With DFT (r2SCAN), we obtain for the (100) surface of MgZr2As2 (space group P4/mbm) (14.6 Å film) a D(E) averaged from about 0.2 eV below to about 0.2 eV above EF of 0.756 states/eV per atom.
With PBEsol+D3, we obtain for the (010) face of calcium tin selenide (CaSn4Se6) (space group Cmm2, orthorhombic) (8.8 Å thick film) (remark: doubtful) a D(E) averaged from about 0.2 eV below to about 0.2 eV above EF of 0.480 states/eV per atom.
Experiment gives LaCoPO (P4/nmm) an ordered moment of 0.295 μB (powder, for Co, dc magnetisation in the ferromagnetic phase). With DFT (LDA), we obtain for LaCoPO (space group P4/nmm) a D(E) averaged from about 0.2 eV below to about 0.2 eV above EF of 0.421 states/eV per atom, a spin polarization near the Fermi level of -5.77 % and a largest on-site spin moment of 0.479 Bohr magnetons.
Calculations on the (100) surface of Ti2Pt3Zn (space group C2/m) (12.3 Å film) with DFT (r2SCAN) yield a D(E) averaged from about 0.2 eV below to about 0.2 eV above EF of 0.559 states/eV per atom, a spin polarization near the Fermi level of 20.46 % and a largest on-site spin moment of 0.771 Bohr magnetons.